wurtzite indium phosphide, uniaxial strain ε = +4.5% along [0001] / PBE0 / computed band gap 1.6 eV; vs measured: InP (P63mc): band gap = 1.42 eV (nanostructure, 300 K, photoluminescence)
cubic Ba₂YNbO₆ (BYNO) [No. 225] / PBEsol / volume 15 Å³ per atom; vs measured: volume = 14.99 Å³/atom (diffraction)
monoclinic YGa₄N₅ [No. 12] / PBEsol (remark: doubtful) / hole mass (harmonic mean over directions) 0.687 m_e
tetragonal LaSi₂TaO₈ [No. 119] / PBEsol / computed smallest direct gap 3.196 eV
SbNiO2F2 [C2/c] / PBE+U / largest spin moment on one atom 1.820 μB
matlockite (PbFCl) [No. 129], -0.75% equibiaxial strain in (001) / PBEsol (remark: without LO-TO splitting) / highest zone-center phonon 287 cm⁻¹
monoclinic PtNiSi₂ [No. 9] / PBEsol / density of states within about 0.4 eV of the Fermi level 0.274 states/eV per atom
tetragonal Fe₃Pt₂ [No. 123], ferromagnetic configuration / PBE / formation energy -0.2 eV per atom
CsSnBrCl₂ perovskite [No. 123] / PBEsol / formation energy -1.4 eV per atom
cubic rhenium trioxide / WC / volume 13 Å³ per atom; vs measured: volume = 13.02 Å³/atom (diffraction)
monoclinic GeBiSbTe₄ [No. 3] / PBE / formation energy -0.1 eV per atom
monoclinic Nb₄AlN₅ [No. 12], (100)-plane biaxial strain: -3%, cell clamped out of plane / r²SCAN / mean distance to the nearest neighbour 2.051 Å / shortest distance from Al to its first shell of neighbours 1.935 Å / longest distance from Al to its first shell of neighbours 2.022 Å